Simulation summary

Within HSE06+D3(BJ)-ATM, MoWSe4 (space group Pmmn) is found to have a computed smallest direct gap of 1.598 eV. Experimentally, MoWSe4 (alloy, P63/mmc) has a smallest direct gap of 1.56 eV (optical absorption at room temperature).
high quartz (SiO2) was studied in r2SCAN meta-GGA (remark: doubtful), where its length of lattice vector a equals 5.062 Å. Experiment gives it a = 5.02, c = 5.48 Å (β-quartz).
Co (space group Im-3m) was studied in GGA-PBE, where its total magnetic moment per atom equals 1.72 Bohr magnetons per atom. In experiments on Co (Im-3m), the saturation moment per atom is 1.41 μB (bcc).
B3 MgS was studied in PET-MAD-S 1.6 (machine-learned potential), where its atomic volume equals 22.7 Å³ per atom. In the lab, MgS (Fm-3m) shows a volume of 17.61 Å³/atom (diffraction).
Within GW (G0W0@PBE), Hf2LaNaO6 (space group Fm-3m) (remark: doubtful: the step to a band edge, which was taken from another method's bands, may not hold here) is found to have a computed VBM–CBM gap of 4.31 eV.
Within PET-MAD-S 1.6 (machine-learned potential), In6P5As (space group C222) (-2.4% (001) biaxial strain) is found to have an atomic volume of 25.6 Å³ per atom.
Within PBE0, InLiTl2Cl6 (space group P-3m1) (under 4 GPa) is found to have a computed VBM–CBM gap of 5.06 eV.
B2 AlRu was studied in GGA-PBE, where its average DOS within approximately ±0.2 eV of the Fermi level equals 0.805 states/eV per atom and its mean magnitude of the group velocity on the Fermi surface equals 5.485 10⁵ m/s.
Pb2TlIr2 (space group P-3m1) was studied in optB86b-vdW (remark: doubtful: it includes the strain energy of another functional's geometry), where its E_form equals 0.33 eV per atom.
TiSi4C5 (space group P3m1) was studied in GGA-PBEsol, where its E_form equals -0.19 eV per atom.
Within GGA-PBEsol, AuAg2AsCl6 (space group Fm-3m) is found to have an average DOS within approximately ±0.2 eV of the Fermi level of 0.158 states/eV per atom.
V6PN2 (space group P-31m) (P-31m chemical order, 67% hetero-pairs) was studied in DFT-LDA, where its average DOS within approximately ±0.4 eV of the Fermi level equals 0.730 states/eV per atom and its ΔE vs. P312 order equals -20.00 meV atom⁻¹.